## MgZn2O3 in I-4m2, +2% biaxial strain parallel to (001)
HSE06+BSE results
RI at 589 nm (incl. excitons): 2.081

## Sn3Ge8Pb in P3m1
MACE-MPA-0 (machine-learned potential) results
remark: without LO-TO splitting
highest optical phonon frequency at Γ: 230 cm^-1

## Zr4AgGa in I422, -2.4% axial strain in the [100] direction
GGA-PBEsol results
remark: without LO-TO splitting
highest optical phonon frequency at Γ: 259 cm^-1

## In2ZnHfN4 in Pm
MACE-MPA-0 (machine-learned potential) results
ΔEf: -0.4 eV atom⁻¹

## B4P2AsSb in Pmm2, at 15 GPa
GGA-PBEsol results
calculated minimum vertical band gap: 0.680 eV

## Hg2InAlI4 in P1, +2.25% biaxial strain parallel to (001)
GGA-PBEsol results
strain energy: 2.545 meV atom⁻¹
mean in-plane stress σ∥ (positive = tensile): 0.477 GPa

## Mg3Zn4S5Se2 in R3m
MACE-MPA-0 (machine-learned potential) results
lowest ω_opt(Γ) (< 0 if imaginary): 29.08 cm^-1

## Mn2AlSi2 in P-3m1
HSE results
remark: not the ground state
mean atomic volume: 14 A^3/atom

## Ag2HgSnS4 in I-42m, -1% axial strain in the [001] direction
MACE-MPA-0 (machine-learned potential) results
lowest ω_opt(Γ) (< 0 if imaginary): 31.29 cm^-1

## alpha-GeTe
GGA-PBEsol results
mean atomic volume: 26 A^3/atom
experiment: GeTe (Fm-3m): volume 27.27 Å³/atom (diffraction)

## BaCO3 in R32
HSE results
calculated minimum vertical band gap: 5.979 eV

## LuOs2Si2 in I4/mmm
GGA-PBEsol results
a-axis length: 4.112 Å
cell length c: 9.529 Å
crystal density: 12.61 g/cm³
mean NN distance: 2.528 Å
average distance between Lu and its 16 nearest neighbours: 3.145 Å
experiment: a = 4.12, c = 9.573 Å

## TaNb2Sb3 in Imm2
MACE-MPA-0 (machine-learned potential) results
mean atomic volume: 22 A^3/atom

## PtAg in P63/mmc
HSE results
mean atomic volume: 16 A^3/atom

## Rb2HfCl2I4 in C2/m
r²SCAN results
mean atomic volume: 39 A^3/atom

## MgAgCu2 in P4/mmm, fixed MgRhCu2 cell
r²SCAN results
mean density of states in a window of roughly ±0.2 eV centred on EF: 0.280 states/eV per atom
avg. Fermi velocity vF: 10.52 10⁵ m/s
orientationally averaged unscreened plasma frequency: 8.969 eV
in-plane Drude plasma frequency: 9.000 eV
c-axis Drude plasma frequency: 8.908 eV
ρ × λ (directional average): 7.464 10⁻¹⁶ Ω m²

## rhombohedral BaTiO3 in R3m, +1% axial strain in the [11-20] direction
r²SCAN results
remark: without LO-TO splitting
highest optical phonon frequency at Γ: 527 cm^-1
experiment: unstrained BaTiO3 (R3m): highest zone-centre phonon 522 cm⁻¹ (single crystal, Raman scattering)

## In2GaAlSe4 in C2
r²SCAN results
mean atomic volume: 28 A^3/atom

## A15 Nb3Sn in Pm-3n, -0.8% axial strain in the [001] direction
WC results
calculated band gap Eg: 0.0 eV
experiment: unstrained Nb3Sn (A15, Pm-3n): band gap 0 eV (a metal, no gap)

## Y2Zn in I4/mcm
MACE-MPA-0 (machine-learned potential) results
ΔEf: -0.2 eV atom⁻¹

## LaAlSb2S6 in R3m
DD-r2SCANH results
calculated band gap Eg: 1.6 eV

## Hg4ZnS4Se in R3m, fixed Cd4ZnS4Se cell
HSE results
calculated minimum vertical band gap: 0.710 eV

## Zn2SnSiO6 in R3, +1.2% biaxial strain parallel to (11-20)
HSE results
calculated band gap Eg: 3.8 eV

## Ga2NAs in P3m1, +1.5% (11-20) biaxial strain, out-of-plane dimension fixed
SevenNet-0 (machine-learned potential) results
lowest ω_opt(Γ) (< 0 if imaginary): 45.26 cm^-1